Mn$_{2}$La$_{2}$O$_{3}$Te$_{2}$ in No. 139, -2.4% (100) biaxial strain, out-of-plane dimension fixed / DFT (r2SCAN) / highest spin magnetic moment among all atomic sites 4.076 μB / strain energy 13.02 meV atom⁻¹ / average in-plane stress (σ$_{xx}$ + σ$_{yy}$)/2 (tensile > 0) -4.572 GPa
GeCu$_{2}$O$_{4}$ in No. 15, +1.2% axial strain in the [100] direction / DFT (LDA) / highest spin magnetic moment among all atomic sites 0.000 μB; vs experiment: unstrained GeCu2O4 (I41/amd): ordered moment 0.89 μB (for Cu, 2 K, neutron powder diffraction)
copper difluoride (CuF$_{2}$) in No. 64 / HSE06+D3(BJ) / highest spin magnetic moment among all atomic sites 0.841 μB; vs experiment: CuF2 (P21/c): ordered moment 0.75 μB (for Cu, at 1.9 K, by neutron diffraction, on a powder)
FeMnTe$_{2}$ in No. 115 / N12-SX / highest spin magnetic moment among all atomic sites 3.291 μB
GdHAt$_{2}$ in No. 194, lattice parameters set to LuHAt$_{2}$ values / MGGAC / highest spin magnetic moment among all atomic sites 6.836 μB
FeEu$_{2}$H$_{6}$ in No. 225 / DFT (PBEsol) / highest spin magnetic moment among all atomic sites 6.553 μB
InGeCrF$_{6}$ in No. 143, +1.5% axial strain in the [11-20] direction / PBEsol+SOC / highest spin magnetic moment among all atomic sites 2.816 μB / magnitude of the largest atomic orbital magnetic moment 0.041 μB
NaTbO2 in I41/amd, +0.5% biaxial strain in the (001) plane / DFT (PBEsol) / highest spin magnetic moment among all atomic sites 5.814 μB / strain energy 0.476 meV atom⁻¹ / average in-plane stress (σ$_{xx}$ + σ$_{yy}$)/2 (tensile > 0) 1.147 GPa
FeFrF$_{6}$ in No. 166 / DFT (PBEsol) / highest spin magnetic moment among all atomic sites 2.240 μB
ScSbNi$_{2}$O$_{6}$ in No. 146, -1% (11-20) biaxial strain / hybrid DFT (HSE06) (remark: not the ground state) / highest spin magnetic moment among all atomic sites 1.739 μB / strain energy 2.214 meV atom⁻¹ / average in-plane stress (σ$_{xx}$ + σ$_{yy}$)/2 (tensile > 0) -3.314 GPa; vs experiment: ScSbNi2O6 (R3): ordered moment 1.87 μB (for Ni, in a helical model with equal moments, at 1.7 K, by neutron diffraction, on a powder)
RuLu$_{2}$LiO$_{6}$ in No. 14, -2.4% axial strain in the [010] direction / r²SCAN-L / highest spin magnetic moment among all atomic sites 1.966 μB
CrMgTeO$_{6}$ in No. 149 / hybrid DFT (HSE06) / highest spin magnetic moment among all atomic sites 1.785 μB
SnMn$_{2}$S$_{4}$ in No. 65 / PBEsol+SOC / highest spin magnetic moment among all atomic sites 4.154 μB / magnitude of the largest atomic orbital magnetic moment 0.006 μB
rhombohedral bismuth iron oxide in No. 161 / PBEsol+SOC / highest spin magnetic moment among all atomic sites 3.638 μB / magnitude of the largest atomic orbital magnetic moment 0.025 μB; vs experiment: ordered moment 3.8 μB (for Fe, approximate)
Zn$_{3}$MnTe$_{4}$ in No. 111, +1.6% (110) biaxial strain / revM11 / highest spin magnetic moment among all atomic sites 4.547 μB
CuMoFr$_{2}$I$_{6}$ in No. 225, under 1 GPa pressure / BEEF-vdW (remark: not the ground state) / highest spin magnetic moment among all atomic sites 2.524 μB